DFT results

Measurements on KTaO3 (Pm-3m) find a formation enthalpy of -1408 kJ/mol (perovskite, powder, calorimetry).
Q: What does BEEF-vdW give for KTaO3 (potassium tantalate) (No. 221)?
A: The ΔE_f is -2.68 eV per atom.

Experiment gives LuPO4 (I41/amd) an optical gap of 8.6 eV (host exciton creation energy).
Task: estimate the r²SCAN0 result for zircon-type lutetium phosphate (No. 141).
Answer: calculated min. direct gap 9.38 eV